Relaxed structures from a DFT study of Co on C's site in Si2CN4 (Aea2)

They can include metastable forms and reference structures, such as a clean host or a free molecule. Learned potentials proposed many of the starting structures, and made any amorphous part.

A periodic cell (C11CoN48Si24, net moment 3 μB), relaxed in HSE06 with forces of up to 0.20 eV/Å left:
84
Lattice="10.9346 0 0 5.4673 -6.963 -7.2743 5.4673 6.963 -7.2743" pbc="T T T"
C 16.372 0.012 -14.332
Co 10.344 -0.143 -13.459
N 19.76 -1.026 -12.221
C 19.189 0.041 -11.978
N 13.867 -1.161 -11.851
C 13.68 0.023 -11.88
N 18.736 1.121 -11.786
N 13.498 1.208 -11.844
Si 7.691 -4.113 -9.718
Si 13.167 -4.148 -9.699
Si 10.436 -2.832 -9.712
Si 15.892 -2.83 -9.699
Si 11.446 2.834 -9.717
Si 16.919 2.808 -9.715
Si 8.703 4.144 -9.704
Si 14.192 4.144 -9.695
N 10.78 -1.186 -9.514
N 16.304 -1.211 -9.452
C 10.924 0.006 -9.523
C 16.43 -0.019 -9.499
N 11.055 1.198 -9.504
N 16.569 1.17 -9.504
N 8.922 -3.18 -8.952
N 7.494 3.17 -8.951
N 12.957 3.181 -8.963
N 15.689 3.719 -8.959
N 10.224 3.794 -8.955
N 11.653 -3.778 -8.943
N 17.112 -3.798 -8.945
N 14.378 -3.176 -8.944
Si 5.966 -4.113 -7.254
Si 11.469 -4.144 -7.271
Si 8.74 -2.827 -7.278
Si 14.192 -2.81 -7.273
Si 7.702 2.772 -7.284
Si 13.125 2.801 -7.295
Si 15.935 4.028 -7.282
Si 10.39 4.157 -7.281
C 8.285 -0.014 -7.079
C 13.571 -0.029 -7.072
N 8.25 1.183 -7.099
N 13.448 1.161 -7.072
N 11.035 -5.759 -7.03
N 8.332 -1.211 -7.015
N 13.674 -1.223 -7.024
N 5.643 5.537 -6.953
N 10.779 5.784 -7.03
N 5.215 -5.538 -6.763
N 7.518 -3.8 -6.543
N 13.004 -3.839 -6.525
N 10.263 -3.151 -6.53
N 15.737 -3.018 -6.536
N 6.158 2.948 -6.536
N 11.623 3.201 -6.534
N 14.384 3.703 -6.546
N 8.874 3.803 -6.53
Si 7.664 -4.13 -4.859
Si 10.387 -2.763 -4.855
Si 11.491 2.873 -4.854
Si 8.735 4.169 -4.854
Si 14.277 4.156 -4.908
Si 13.09 -4.141 -4.844
Si 4.911 -2.801 -4.838
Si 6.04 2.749 -4.836
N 10.731 -1.122 -4.617
C 10.988 0.05 -4.614
N 11.255 1.22 -4.567
N 5.148 -1.177 -4.464
C 5.453 -0.02 -4.485
N 5.752 1.138 -4.436
N 6.154 -3.746 -4.109
N 11.605 -3.73 -4.102
N 3.416 -3.259 -4.095
N 8.875 -3.142 -4.11
N 7.533 3.195 -4.097
N 12.98 3.365 -4.096
N 4.808 3.736 -4.111
N 10.244 3.787 -4.103
C 2.73 0.011 -2.297
N 2.628 1.208 -2.332
N 2.844 -1.183 -2.241
C 8.229 -0.001 -2.18
N 8.075 1.188 -2.186
N 8.375 -1.191 -2.122

A periodic cell (C11CoN48Si24, charge -1, net moment 2 μB), relaxed in HSE06 with forces of up to 0.10 eV/Å left:
84
Lattice="10.9346 0 0 5.4673 -6.963 -7.2743 5.4673 6.963 -7.2743" pbc="T T T"
C 16.402 -0.002 -14.353
Co 10.855 -0.029 -13.645
N 13.933 -1.153 -11.868
C 13.71 0.023 -11.882
C 19.088 -0.024 -11.872
N 18.846 1.148 -11.872
N 19.324 -1.201 -11.81
N 13.507 1.206 -11.827
Si 7.659 -4.16 -9.707
Si 13.164 -4.118 -9.705
Si 10.406 -2.834 -9.716
Si 15.884 -2.811 -9.716
Si 11.466 2.828 -9.714
Si 16.918 2.825 -9.713
Si 8.71 4.12 -9.705
Si 14.209 4.165 -9.704
N 10.74 -1.186 -9.483
N 16.261 -1.181 -9.492
C 10.939 -0.003 -9.501
C 16.401 0.008 -9.508
N 11.136 1.18 -9.474
N 16.54 1.196 -9.477
N 11.645 -3.763 -8.956
N 17.106 -3.743 -8.96
N 8.904 -3.221 -8.961
N 14.367 -3.138 -8.955
N 7.502 3.148 -8.954
N 12.969 3.217 -8.962
N 10.226 3.758 -8.955
N 15.701 3.762 -8.957
Si 5.903 -4.087 -7.27
Si 11.479 -4.142 -7.289
Si 8.715 -2.864 -7.289
Si 14.189 -2.758 -7.279
Si 7.677 2.76 -7.281
Si 13.16 2.866 -7.288
Si 10.391 4.138 -7.288
Si 15.976 4.099 -7.264
N 11.11 -5.778 -7.055
N 13.651 -1.157 -7.087
C 8.265 -0.04 -7.091
C 13.607 0.041 -7.082
N 8.218 1.157 -7.107
N 10.759 5.775 -7.057
N 8.329 -1.237 -7.029
N 13.546 1.238 -7.03
N 15.974 -5.456 -6.934
N 5.938 5.451 -6.927
N 7.486 -3.81 -6.546
N 12.989 -3.771 -6.531
N 10.238 -3.206 -6.536
N 15.736 -2.912 -6.54
N 6.129 2.9 -6.54
N 11.635 3.204 -6.535
N 8.882 3.766 -6.532
N 14.385 3.816 -6.543
Si 13.124 -4.161 -4.864
Si 7.649 -4.137 -4.87
Si 10.389 -2.818 -4.866
Si 11.476 2.822 -4.864
Si 14.225 4.135 -4.865
Si 8.74 4.163 -4.867
Si 4.916 -2.778 -4.839
Si 6.023 2.768 -4.839
C 10.934 0.003 -4.659
N 10.764 -1.183 -4.645
N 11.103 1.189 -4.633
N 5.211 -1.171 -4.401
C 5.472 -0.004 -4.43
N 5.731 1.164 -4.383
N 6.148 -3.752 -4.109
N 11.616 -3.767 -4.114
N 3.417 -3.23 -4.102
N 8.874 -3.161 -4.116
N 7.52 3.223 -4.103
N 12.994 3.166 -4.117
N 4.791 3.743 -4.11
N 10.251 3.776 -4.116
N 2.881 -1.208 -2.215
N 8.384 -1.162 -2.177
C 2.695 -0.025 -2.21
C 8.238 0.029 -2.208
N 2.524 1.162 -2.177
N 8.075 1.216 -2.209

A periodic cell (C11CoN48Si24, charge -2, net moment 3 μB), relaxed in HSE06 with forces of up to 0.15 eV/Å left:
84
Lattice="10.9346 0 0 5.4673 -6.963 -7.2743 5.4673 6.963 -7.2743" pbc="T T T"
C 16.4 0.068 -14.338
Co 10.54 -0.19 -13.97
N 13.793 -1.094 -11.857
C 13.69 0.102 -11.915
N 13.602 1.296 -11.901
N 18.86 1.166 -11.787
C 19.097 -0.018 -11.67
N 19.301 -1.184 -11.494
Si 7.743 -3.982 -9.776
Si 11.438 2.842 -9.76
Si 13.197 -4.14 -9.709
Si 10.482 -2.791 -9.744
Si 15.917 -2.731 -9.695
N 10.893 1.236 -9.675
Si 16.954 2.917 -9.682
Si 14.166 4.126 -9.662
Si 8.761 4.256 -9.74
C 10.922 0.036 -9.618
N 10.946 -1.161 -9.524
N 16.092 -1.059 -9.418
C 16.395 0.1 -9.436
N 16.681 1.265 -9.396
N 17.196 -3.603 -8.979
N 14.422 -3.204 -8.952
N 8.983 -3.088 -8.952
N 12.961 3.076 -8.971
N 7.524 3.341 -8.957
N 10.265 3.851 -8.971
N 11.694 -3.749 -8.943
N 15.684 3.794 -8.907
N 12.744 0.834 -7.355
Si 6.098 -4.138 -7.309
Si 11.493 -4.096 -7.269
Si 14.252 -2.885 -7.269
Si 8.817 -2.694 -7.292
Si 13.006 2.526 -7.31
Si 7.72 2.941 -7.298
Si 10.439 4.21 -7.294
C 13.303 -0.216 -7.176
Si 15.649 3.812 -7.167
N 5.895 -5.721 -7.087
N 8.514 -1.04 -7.069
C 8.373 0.148 -7.125
N 8.251 1.34 -7.137
N 10.878 5.833 -7.051
N 10.976 -5.696 -7.029
N 13.824 -1.274 -6.96
N 15.775 -3.136 -6.556
N 13.026 -3.858 -6.517
N 7.585 -3.584 -6.527
N 10.329 -3.058 -6.515
N 6.212 3.156 -6.534
N 11.602 3.207 -6.541
N 8.908 3.935 -6.535
N 14.375 2.913 -6.441
N 15.177 5.199 -6.344
Si 14.364 4.251 -5.063
Si 7.716 -4.04 -4.892
Si 4.955 -2.79 -4.896
Si 6.077 2.819 -4.85
Si 13.154 -4.173 -4.823
Si 10.44 -2.709 -4.827
Si 11.527 2.946 -4.838
Si 8.763 4.254 -4.847
N 5.229 -1.146 -4.608
N 10.796 -1.072 -4.557
C 5.546 0.008 -4.626
C 10.953 0.122 -4.571
N 5.88 1.157 -4.588
N 11.103 1.311 -4.534
N 13.034 3.336 -4.16
N 6.208 -3.684 -4.125
N 11.649 -3.689 -4.084
N 3.456 -3.184 -4.116
N 8.928 -3.102 -4.081
N 7.589 3.227 -4.104
N 4.83 3.706 -4.09
N 10.289 3.925 -4.113
N 2.978 -1.06 -2.272
C 2.809 0.135 -2.299
N 2.665 1.322 -2.302
N 8.219 -1.222 -2.15
C 8.151 -0.024 -2.198
N 8.053 1.172 -2.208

A periodic cell (C11CoN48Si24, charge -3, net moment 2 μB), relaxed in HSE06 with forces of up to 0.16 eV/Å left:
84
Lattice="10.9346 0 0 5.4673 -6.963 -7.2743 5.4673 6.963 -7.2743" pbc="T T T"
C 16.436 -0.048 -14.321
Co 10.367 0.277 -13.314
C 19.685 -0.065 -12.293
N 19.454 1.19 -12.082
N 19.128 -1.151 -11.875
N 13.995 -1.211 -11.795
C 13.72 -0.035 -11.739
N 13.502 1.132 -11.602
N 17.116 2.989 -11.404
Si 14.169 4.018 -9.806
Si 13.107 -4.221 -9.736
Si 7.694 -4.109 -9.662
Si 15.865 -2.921 -9.693
Si 10.419 -2.791 -9.74
Si 16.907 2.747 -9.702
Si 11.421 2.854 -9.718
Si 8.683 4.168 -9.7
N 16.207 -1.271 -9.473
N 10.933 -1.187 -9.528
C 16.427 -0.09 -9.461
C 10.958 0.015 -9.53
N 11.001 1.213 -9.475
N 16.643 1.088 -9.381
N 11.603 -3.816 -8.975
N 14.341 -3.281 -8.969
N 8.905 -3.079 -8.958
N 7.477 3.191 -8.954
N 15.661 3.696 -8.984
N 17.09 -3.843 -8.904
N 12.925 3.16 -8.941
N 10.191 3.786 -8.928
Si 11.477 -4.181 -7.293
Si 14.149 -2.849 -7.309
Si 8.849 -2.631 -7.281
Si 13.111 2.787 -7.278
Si 7.601 2.891 -7.267
Si 10.388 4.11 -7.253
Si 15.788 4.29 -7.307
Si 6.09 -3.966 -7.157
N 13.592 -1.25 -7.199
N 8.911 -0.925 -7.195
C 13.532 -0.054 -7.15
N 11.092 -5.819 -7.052
C 8.415 0.162 -7.099
N 13.455 1.137 -7.064
N 15.995 5.887 -7.113
N 7.944 1.256 -6.959
N 10.84 5.723 -7.007
N 6.102 3.249 -6.553
N 12.981 -3.845 -6.543
N 7.524 -3.257 -6.498
N 10.293 -3.214 -6.538
N 15.666 -3.006 -6.549
N 11.576 3.091 -6.515
N 14.313 3.697 -6.514
N 8.864 3.806 -6.515
N 6.241 -5.298 -6.176
Si 7.377 -4.375 -5.091
Si 13.228 -4.293 -4.872
Si 5.943 2.886 -4.899
Si 14.138 4.22 -4.877
Si 10.375 -2.995 -4.827
Si 4.873 -2.756 -4.84
Si 11.48 2.705 -4.831
Si 8.736 4.122 -4.828
C 10.989 -0.151 -4.592
C 5.369 0.072 -4.625
N 11.192 1.041 -4.603
N 5.562 1.253 -4.65
N 10.798 -1.334 -4.543
N 5.162 -1.105 -4.546
N 8.861 -3.376 -4.161
N 6.114 -3.647 -4.057
N 3.351 -3.126 -4.102
N 7.471 3.184 -4.121
N 12.964 3.166 -4.074
N 10.222 3.624 -4.082
N 4.736 3.813 -4.117
N 8.298 -1.276 -2.374
C 8.147 -0.094 -2.326
N 7.966 1.1 -2.264
N 2.87 -1.158 -2.124
C 2.77 0.039 -2.148
N 2.704 1.238 -2.139

A periodic cell (C11CoN48Si24, charge +3), relaxed in HSE06 with forces of up to 0.18 eV/Å left:
84
Lattice="10.9346 0 0 5.4673 -6.963 -7.2743 5.4673 6.963 -7.2743" pbc="T T T"
C 16.336 0.04 -14.299
Co 10.411 -0.141 -13.566
N 19.897 -0.931 -12.378
C 19.29 0.12 -12.072
N 13.861 -1.182 -11.861
C 13.703 0.006 -11.854
N 13.537 1.196 -11.796
N 18.807 1.166 -11.827
Si 13.132 -4.174 -9.694
Si 7.697 -4.09 -9.731
Si 15.873 -2.869 -9.685
Si 10.419 -2.807 -9.699
Si 11.424 2.843 -9.702
Si 16.959 2.763 -9.744
Si 14.193 4.112 -9.693
Si 8.7 4.181 -9.708
N 16.699 1.104 -9.584
N 10.76 -1.164 -9.487
C 16.456 -0.067 -9.51
C 10.905 0.026 -9.482
N 16.23 -1.24 -9.397
N 11.034 1.219 -9.448
N 7.501 3.184 -8.951
N 12.934 3.208 -8.961
N 15.675 3.593 -8.966
N 10.214 3.825 -8.957
N 11.631 -3.773 -8.941
N 17.098 -3.846 -8.937
N 8.907 -3.159 -8.944
N 14.369 -3.241 -8.934
Si 11.463 -4.126 -7.267
Si 8.74 -2.837 -7.272
Si 14.185 -2.808 -7.28
Si 7.709 2.768 -7.292
Si 13.072 2.796 -7.302
Si 15.858 3.83 -7.306
Si 10.369 4.18 -7.286
Si 6.001 -4.09 -7.243
N 13.748 -1.206 -7.055
C 13.566 -0.022 -7.089
N 8.169 1.164 -7.075
N 13.367 1.157 -7.082
N 11.071 -5.741 -6.976
N 8.351 -1.222 -6.964
C 8.261 -0.03 -7.045
N 5.347 5.493 -6.958
N 10.669 5.823 -7.013
N 5.345 -5.596 -6.574
N 7.536 -3.833 -6.527
N 12.992 -3.806 -6.529
N 10.256 -3.151 -6.514
N 15.72 -3.087 -6.539
N 6.173 2.985 -6.52
N 11.606 3.247 -6.53
N 14.357 3.658 -6.527
N 8.87 3.782 -6.522
Si 13.101 -4.09 -4.854
Si 11.506 2.913 -4.854
Si 14.287 4.216 -4.911
Si 7.675 -4.151 -4.842
Si 4.927 -2.816 -4.847
Si 10.392 -2.74 -4.849
Si 6.014 2.769 -4.813
Si 8.72 4.132 -4.841
N 10.696 -1.082 -4.635
C 11.001 0.082 -4.624
N 11.317 1.242 -4.574
N 5.32 -1.209 -4.537
C 5.475 -0.022 -4.531
N 5.629 1.164 -4.48
N 6.151 -3.789 -4.109
N 11.615 -3.705 -4.104
N 3.418 -3.201 -4.101
N 8.877 -3.145 -4.108
N 7.516 3.166 -4.088
N 12.972 3.462 -4.086
N 4.804 3.783 -4.104
N 10.225 3.763 -4.089
N 2.646 1.235 -2.401
C 2.741 0.041 -2.317
N 2.835 -1.153 -2.21
C 8.266 -0.027 -2.173
N 7.983 1.138 -2.188
N 8.551 -1.194 -2.103

A periodic cell (C11CoN48Si24, charge +3, net moment 2 μB), relaxed in HSE06 with forces of up to 0.19 eV/Å left:
84
Lattice="10.9346 0 0 5.4673 -6.963 -7.2743 5.4673 6.963 -7.2743" pbc="T T T"
C 16.348 0.034 -14.296
Co 10.327 -0.083 -13.411
N 19.817 -0.97 -12.316
C 19.216 0.09 -12.017
N 13.866 -1.181 -11.863
C 13.693 0.005 -11.872
N 13.485 1.19 -11.838
N 18.787 1.165 -11.807
Si 16.968 2.758 -9.752
Si 13.14 -4.182 -9.698
Si 7.708 -4.093 -9.733
Si 10.434 -2.803 -9.701
Si 15.865 -2.849 -9.698
Si 11.427 2.834 -9.704
Si 14.194 4.121 -9.69
Si 8.702 4.18 -9.706
N 16.705 1.109 -9.585
N 10.777 -1.168 -9.483
C 16.458 -0.06 -9.518
C 10.916 0.023 -9.472
N 16.228 -1.232 -9.414
N 11.041 1.215 -9.439
N 11.637 -3.782 -8.95
N 17.112 -3.807 -8.953
N 8.917 -3.16 -8.95
N 7.503 3.185 -8.96
N 12.942 3.197 -8.961
N 15.681 3.587 -8.976
N 10.221 3.828 -8.964
N 14.368 -3.231 -8.95
Si 11.468 -4.137 -7.278
Si 6.033 -4.02 -7.274
Si 8.763 -2.813 -7.281
Si 14.173 -2.815 -7.302
Si 7.723 2.767 -7.305
Si 13.068 2.789 -7.304
Si 15.862 3.784 -7.323
Si 10.367 4.185 -7.29
C 8.264 -0.023 -7.05
C 13.596 -0.022 -7.068
N 8.173 1.17 -7.08
N 13.387 1.157 -7.052
N 11.081 -5.748 -6.976
N 8.357 -1.214 -6.966
N 13.786 -1.205 -7.033
N 5.435 5.452 -6.987
N 10.687 5.816 -6.999
N 5.34 -5.528 -6.687
N 7.543 -3.8 -6.533
N 13.001 -3.816 -6.532
N 10.272 -3.144 -6.526
N 15.711 -3.11 -6.532
N 6.183 2.989 -6.521
N 11.601 3.237 -6.539
N 14.364 3.67 -6.541
N 8.866 3.792 -6.53
Si 13.094 -4.081 -4.855
Si 10.381 -2.758 -4.86
Si 11.505 2.908 -4.867
Si 8.722 4.13 -4.853
Si 14.285 4.177 -4.904
Si 7.662 -4.135 -4.844
Si 4.927 -2.808 -4.828
Si 6.016 2.758 -4.813
N 10.681 -1.09 -4.609
C 10.976 0.075 -4.608
N 11.292 1.235 -4.556
N 5.285 -1.2 -4.549
C 5.457 -0.016 -4.54
N 5.625 1.167 -4.474
N 6.142 -3.789 -4.112
N 11.61 -3.698 -4.111
N 3.418 -3.21 -4.102
N 8.876 -3.148 -4.108
N 7.52 3.163 -4.096
N 12.977 3.422 -4.099
N 4.816 3.794 -4.114
N 10.229 3.757 -4.1
N 2.621 1.23 -2.374
C 2.731 0.037 -2.308
N 2.83 -1.157 -2.208
C 8.272 -0.03 -2.155
N 8.005 1.137 -2.176
N 8.567 -1.195 -2.059

A periodic cell (C11CoN48Si24, charge -5, net moment 2 μB), relaxed in HSE06 with forces of up to 0.12 eV/Å left:
84
Lattice="10.9346 0 0 5.4673 -6.963 -7.2743 5.4673 6.963 -7.2743" pbc="T T T"
C 16.396 0.027 -14.411
Co 11.289 -0.058 -12.541
C 13.187 0.078 -12.024
N 13.89 -1.021 -11.929
N 19.042 -1.232 -11.756
C 18.957 -0.041 -11.794
N 18.781 1.154 -11.759
N 13.675 1.277 -11.835
C 11.009 -0.027 -10.413
Si 7.72 -4.075 -9.763
Si 10.461 -2.739 -9.788
N 11.031 1.128 -9.761
Si 11.442 2.703 -9.825
Si 13.174 -4.096 -9.721
Si 15.944 -2.81 -9.674
N 10.817 -1.145 -9.734
Si 16.904 2.897 -9.659
Si 8.757 4.145 -9.728
Si 14.17 4.149 -9.665
N 16.261 -1.138 -9.37
C 16.381 0.055 -9.424
N 16.513 1.254 -9.398
N 8.955 -3.152 -8.961
N 12.953 3.124 -8.988
N 7.51 3.229 -8.96
N 10.249 3.739 -8.983
N 17.146 -3.797 -8.938
N 11.68 -3.727 -8.946
N 14.414 -3.193 -8.948
N 15.723 3.908 -8.897
Si 11.485 -4.111 -7.293
Si 14.24 -2.885 -7.268
Si 8.787 -2.774 -7.305
Si 13.021 2.681 -7.328
Si 7.72 2.867 -7.285
Si 10.401 4.151 -7.324
Si 6.046 -4.31 -7.199
N 13.054 0.989 -7.181
N 10.829 5.798 -7.18
N 11.044 -5.742 -7.082
N 8.511 -1.108 -7.059
C 13.403 -0.149 -7.127
C 8.384 0.078 -7.121
N 8.258 1.27 -7.119
Si 15.792 4.094 -7.127
N 13.726 -1.297 -7.009
N 5.719 -5.796 -6.689
N 15.763 -3.099 -6.565
N 6.196 3.065 -6.561
N 14.325 3.364 -6.552
N 13.011 -3.868 -6.516
N 7.567 -3.644 -6.534
N 10.303 -3.128 -6.512
N 11.582 3.209 -6.53
N 8.892 3.886 -6.542
N 4.726 5.346 -6.043
Si 14.484 4.341 -5.085
Si 7.697 -4.137 -4.882
Si 4.935 -2.789 -4.898
Si 6.08 2.792 -4.856
Si 13.12 -4.181 -4.825
Si 10.407 -2.752 -4.832
Si 11.516 2.938 -4.823
Si 8.728 4.357 -4.849
N 5.033 -1.102 -4.614
N 10.816 -1.111 -4.614
C 5.517 -0.004 -4.643
C 10.933 0.089 -4.625
N 6.005 1.091 -4.626
N 11.048 1.28 -4.589
N 11.627 -3.707 -4.067
N 6.219 -3.573 -4.125
N 3.435 -3.229 -4.12
N 8.909 -3.088 -4.078
N 7.576 3.241 -4.11
N 13.027 3.239 -4.137
N 4.759 3.51 -4.065
N 10.266 3.889 -4.094
C 2.785 0.024 -2.261
N 2.66 1.212 -2.27
N 2.925 -1.176 -2.226
C 8.17 0.016 -2.177
N 8.052 1.209 -2.209
N 8.259 -1.181 -2.117

A periodic cell (C11CoN48Si24, charge -4, net moment 3 μB), relaxed in HSE06:
84
Lattice="10.9346 0 0 5.4673 -6.963 -7.2743 5.4673 6.963 -7.2743" pbc="T T T"
C 16.383 0.036 -14.41
Co 11.206 -0.082 -12.661
C 13.173 0.085 -11.977
N 13.752 -1.057 -11.943
N 19.052 -1.236 -11.77
C 18.952 -0.046 -11.805
N 18.783 1.15 -11.769
N 13.639 1.272 -11.81
C 11.085 -0.011 -10.4
Si 7.731 -4.076 -9.763
Si 10.467 -2.753 -9.801
N 10.851 -1.157 -9.835
N 11.069 1.132 -9.779
Si 11.454 2.728 -9.824
Si 13.176 -4.1 -9.714
Si 15.94 -2.799 -9.674
Si 16.91 2.899 -9.66
Si 8.757 4.149 -9.731
Si 14.176 4.159 -9.657
N 16.267 -1.136 -9.363
C 16.386 0.058 -9.421
N 16.51 1.257 -9.405
N 8.961 -3.136 -8.965
N 12.956 3.129 -8.986
N 7.515 3.231 -8.96
N 10.252 3.735 -8.983
N 17.147 -3.797 -8.939
N 11.682 -3.711 -8.941
N 14.413 -3.187 -8.949
N 15.724 3.9 -8.888
Si 11.483 -4.108 -7.289
Si 14.236 -2.881 -7.27
Si 8.797 -2.764 -7.305
Si 13.016 2.678 -7.325
Si 7.725 2.864 -7.289
Si 10.398 4.159 -7.323
Si 6.067 -4.267 -7.203
N 13.045 0.987 -7.186
N 10.815 5.805 -7.167
N 11.027 -5.732 -7.087
N 8.489 -1.109 -7.051
C 13.411 -0.146 -7.123
C 8.382 0.08 -7.118
N 8.279 1.273 -7.124
Si 15.798 4.061 -7.124
N 13.749 -1.289 -6.999
N 5.791 -5.778 -6.658
N 15.759 -3.128 -6.563
N 6.201 3.044 -6.556
N 14.322 3.361 -6.551
N 13.011 -3.862 -6.517
N 7.587 -3.659 -6.529
N 10.309 -3.112 -6.511
N 11.576 3.211 -6.533
N 8.888 3.89 -6.539
N 4.742 5.323 -6.038
Si 14.454 4.304 -5.069
Si 7.705 -4.12 -4.867
Si 4.929 -2.794 -4.895
Si 6.08 2.766 -4.853
Si 8.71 4.334 -4.85
Si 13.116 -4.184 -4.826
Si 10.414 -2.738 -4.829
Si 11.503 2.946 -4.826
N 5.03 -1.112 -4.632
N 10.811 -1.097 -4.607
C 5.521 -0.019 -4.647
C 10.928 0.104 -4.613
N 6.017 1.072 -4.617
N 11.04 1.295 -4.572
N 11.628 -3.701 -4.067
N 6.221 -3.575 -4.129
N 3.434 -3.237 -4.121
N 8.915 -3.091 -4.072
N 7.577 3.219 -4.108
N 13.018 3.247 -4.136
N 4.757 3.495 -4.068
N 10.258 3.917 -4.099
C 2.792 0.03 -2.26
N 2.666 1.219 -2.253
N 2.93 -1.17 -2.237
C 8.168 0.019 -2.162
N 8.048 1.213 -2.176
N 8.263 -1.177 -2.111

A periodic cell (C11CoN48Si24, charge +3), relaxed in HSE06 with forces of up to 0.12 eV/Å left:
84
Lattice="10.9346 0 0 5.4673 -6.963 -7.2743 5.4673 6.963 -7.2743" pbc="T T T"
C 16.351 0.033 -14.298
Co 10.33 -0.077 -13.408
N 19.816 -0.969 -12.313
C 19.216 0.092 -12.017
N 13.852 -1.186 -11.863
C 13.688 0.002 -11.873
N 13.488 1.188 -11.843
N 18.789 1.17 -11.812
Si 16.971 2.757 -9.755
Si 13.14 -4.186 -9.699
Si 7.703 -4.092 -9.735
Si 10.434 -2.805 -9.702
Si 15.861 -2.846 -9.701
Si 11.428 2.833 -9.707
Si 14.198 4.123 -9.689
Si 8.704 4.177 -9.707
N 16.714 1.106 -9.594
N 10.767 -1.168 -9.479
C 16.456 -0.06 -9.519
C 10.915 0.022 -9.468
N 16.217 -1.229 -9.406
N 11.05 1.213 -9.434
N 11.639 -3.781 -8.951
N 17.109 -3.801 -8.955
N 8.917 -3.167 -8.952
N 7.502 3.189 -8.959
N 12.941 3.202 -8.964
N 15.681 3.579 -8.975
N 10.22 3.822 -8.962
N 14.368 -3.236 -8.947
Si 11.466 -4.136 -7.278
Si 6.035 -4.018 -7.277
Si 8.762 -2.815 -7.282
Si 14.175 -2.811 -7.3
Si 7.722 2.766 -7.305
Si 13.068 2.792 -7.306
Si 15.861 3.781 -7.323
Si 10.368 4.183 -7.288
C 8.268 -0.023 -7.055
C 13.597 -0.018 -7.071
N 8.18 1.17 -7.089
N 13.387 1.161 -7.056
N 11.081 -5.748 -6.976
N 8.359 -1.214 -6.97
N 13.791 -1.2 -7.036
N 5.439 5.448 -6.982
N 10.693 5.814 -7.003
N 5.342 -5.527 -6.696
N 7.542 -3.798 -6.53
N 12.999 -3.811 -6.534
N 10.269 -3.146 -6.524
N 15.713 -3.113 -6.53
N 6.182 2.986 -6.52
N 11.603 3.236 -6.537
N 14.364 3.669 -6.537
N 8.864 3.793 -6.533
Si 13.092 -4.078 -4.856
Si 10.378 -2.756 -4.859
Si 11.502 2.911 -4.865
Si 8.72 4.13 -4.855
Si 14.284 4.182 -4.901
Si 7.663 -4.139 -4.842
Si 4.928 -2.805 -4.826
Si 6.018 2.756 -4.81
N 10.68 -1.089 -4.605
C 10.98 0.075 -4.606
N 11.3 1.235 -4.553
N 5.294 -1.201 -4.541
C 5.455 -0.015 -4.538
N 5.608 1.17 -4.476
N 6.14 -3.795 -4.115
N 11.608 -3.695 -4.114
N 3.416 -3.207 -4.104
N 8.874 -3.148 -4.106
N 7.523 3.157 -4.096
N 12.976 3.423 -4.1
N 4.818 3.797 -4.117
N 10.227 3.761 -4.102
N 2.615 1.228 -2.386
C 2.734 0.036 -2.308
N 2.841 -1.156 -2.197
N 7.994 1.131 -2.175
C 8.273 -0.032 -2.147
N 8.581 -1.194 -2.044

A periodic cell (C11CoN48Si24, charge -1, net moment 4 μB), relaxed in HSE06 with forces of up to 0.16 eV/Å left:
84
Lattice="10.9346 0 0 5.4673 -6.963 -7.2743 5.4673 6.963 -7.2743" pbc="T T T"
C 16.376 0.017 -14.334
Co 10.525 -0.173 -13.521
N 19.738 -1.05 -12.173
C 19.203 0.032 -11.981
C 13.682 0.032 -11.871
N 13.899 -1.149 -11.826
N 18.747 1.118 -11.803
N 13.479 1.213 -11.847
Si 7.671 -4.115 -9.705
Si 13.162 -4.149 -9.697
Si 15.887 -2.851 -9.69
Si 10.426 -2.836 -9.718
Si 11.434 2.849 -9.726
Si 16.92 2.793 -9.72
Si 8.688 4.143 -9.707
Si 14.197 4.13 -9.698
N 10.771 -1.183 -9.532
N 16.291 -1.225 -9.471
C 10.921 0.009 -9.545
C 16.444 -0.038 -9.518
N 16.612 1.145 -9.524
N 11.062 1.2 -9.527
N 8.913 -3.178 -8.953
N 7.491 3.161 -8.953
N 12.94 3.196 -8.965
N 15.666 3.655 -8.964
N 10.207 3.787 -8.951
N 11.648 -3.771 -8.943
N 17.098 -3.807 -8.933
N 14.367 -3.174 -8.946
Si 11.474 -4.135 -7.272
Si 8.735 -2.822 -7.278
Si 14.184 -2.777 -7.279
Si 7.689 2.768 -7.281
Si 13.118 2.822 -7.297
Si 15.966 4.005 -7.283
Si 10.372 4.159 -7.281
Si 5.914 -4.108 -7.21
N 13.561 -1.211 -7.104
C 8.336 0.003 -7.097
C 13.511 -0.013 -7.105
N 8.323 1.201 -7.127
N 13.431 1.18 -7.064
N 11.058 -5.757 -7.029
N 8.373 -1.192 -7.025
N 5.766 5.431 -7.012
N 10.763 5.79 -7.039
N 5.25 -5.477 -6.629
N 15.734 -2.873 -6.555
N 14.384 3.7 -6.551
N 7.506 -3.754 -6.538
N 13.004 -3.82 -6.527
N 10.261 -3.158 -6.527
N 6.141 2.833 -6.537
N 11.613 3.215 -6.532
N 8.861 3.807 -6.524
Si 13.102 -4.162 -4.853
Si 7.64 -4.12 -4.873
Si 10.386 -2.778 -4.85
Si 11.49 2.873 -4.852
Si 14.28 4.157 -4.914
Si 4.894 -2.77 -4.849
Si 6.038 2.732 -4.834
Si 8.727 4.176 -4.849
N 10.73 -1.131 -4.616
C 10.986 0.042 -4.621
N 11.251 1.213 -4.587
N 5.102 -1.156 -4.388
C 5.447 -0.011 -4.408
N 5.786 1.136 -4.346
N 6.149 -3.701 -4.106
N 11.606 -3.748 -4.11
N 3.408 -3.257 -4.097
N 8.872 -3.157 -4.114
N 7.527 3.204 -4.093
N 12.978 3.357 -4.092
N 4.801 3.715 -4.109
N 10.235 3.773 -4.1
C 2.716 0.01 -2.286
N 2.622 1.207 -2.322
N 2.835 -1.184 -2.239
C 8.243 -0.002 -2.185
N 8.073 1.186 -2.183
N 8.4 -1.191 -2.147
